Calculated properties

formula	symmetry	case	measured	functional	result
LaNiZnSi	R3m	-	-	DFT-r2SCAN	crystal density 6.381 g/cm^3; average nearest-neighbour interatomic distance 2.573 angstrom; cell parameter a 4.051 angstrom; c lattice constant 15.99 angstrom; mean bond length between the Si site and its 6 nearest neighbours 2.443 angstrom
Sn₂Pb₂S₂TeSe	Pm	-	-	r2SCAN+rVV10	crystal density 6.711 g/cm^3; average nearest-neighbour interatomic distance 2.760 angstrom; cell parameter a 4.647 angstrom; unit-cell parameter b 4.189 angstrom; c lattice constant 11.73 angstrom; conventional-cell β 90.48 degrees
Pd3Ag	Pm-3m	-0.75% biaxial strain in the (001) plane	-	DFT-r2SCAN	crystal density 11.55 g/cm^3; average nearest-neighbour interatomic distance 2.773 angstrom; minimum first-shell distance around Ag 2.773 angstrom; largest Ag–ligand distance in the first coordination shell 2.799 angstrom; relative change in the (001) interplanar spacing 1.065 %
Au₂InBS₄	I-4	-	-	DFT-HSE06	crystal density 6.780 g/cm^3; average nearest-neighbour interatomic distance 2.152 angstrom; cell parameter a 5.535 angstrom; c lattice constant 10.36 angstrom; mean bond length at the Au site for 4-fold coordination 2.527 angstrom
Sc6AlN7	I4/mmm	-	-	DFT-HSE06	crystal density 4.281 g/cm^3; average nearest-neighbour interatomic distance 2.159 angstrom; cell parameter a 3.147 angstrom; c lattice constant 30.91 angstrom; mean bond length between the Al site and its 6 nearest neighbours 2.168 angstrom
B2 NiAl	Pm-3m	uniaxial [110] strain of -2%	unstrained NiAl (Pm-3m): density = 5.86 g/cm³	DFT-r2SCAN	crystal density 6.119 g/cm^3; average nearest-neighbour interatomic distance 2.457 angstrom; minimum first-shell distance around Al 2.457 angstrom; largest Al–ligand distance in the first coordination shell 2.487 angstrom; strain averaged over the two transverse directions 0.556 %
Br₄ICl₃	Imm2	-	-	rVV10	crystal density 3.760 g/cm^3; average nearest-neighbour interatomic distance 2.503 angstrom; cell parameter a 6.651 angstrom; unit-cell parameter b 16.33 angstrom; c lattice constant 4.496 angstrom; mean bond length at the Cl site for 2-fold coordination 2.516 angstrom
LiY₂AuO₂Te₂	P-4m2	-	-	DFT-r2SCAN	crystal density 7.009 g/cm^3; average nearest-neighbour interatomic distance 2.540 angstrom; cell parameter a 4.036 angstrom; c lattice constant 9.727 angstrom; mean bond length between the Y site and its 4 nearest neighbours 2.273 angstrom
WPtAl	P4/nmm	-	-	DFT-r2SCAN	crystal density 14.79 g/cm^3; average nearest-neighbour interatomic distance 2.723 angstrom; cell parameter a 2.750 angstrom; c lattice constant 12.06 angstrom; mean bond length between the Al site and its 12 nearest neighbours 2.772 angstrom
NiCo₂Cd₃	P4/mmm	-	-	DFT-PBEsol	crystal density 9.893 g/cm^3; average nearest-neighbour interatomic distance 2.648 angstrom; cell parameter a 3.028 angstrom; c lattice constant 9.409 angstrom; mean bond length between the Cd site and its 8 nearest neighbours 2.654 angstrom
BeMgSn₂As₄	I-42m	-	-	DFT-r2SCAN	crystal density 4.787 g/cm^3; average nearest-neighbour interatomic distance 2.403 angstrom; cell parameter a 5.895 angstrom; c lattice constant 11.39 angstrom; mean bond length between the Sn site and its 4 nearest neighbours 2.631 angstrom
CrB-type SrSi	Cmcm	-	density = 3.47 g/cm³ (CrB type (CaSi isotype), single crystal, X-ray density), a = 4.826, b = 11.337, c = 4.052 Å (on the paper's own axes)	DFT-r2SCAN	crystal density 3.470 g/cm^3; average nearest-neighbour interatomic distance 2.876 angstrom; cell parameter a 4.829 angstrom; unit-cell parameter b 11.32 angstrom; c lattice constant 4.053 angstrom; mean bond length between the Sr site and its 7 nearest neighbours 3.297 angstrom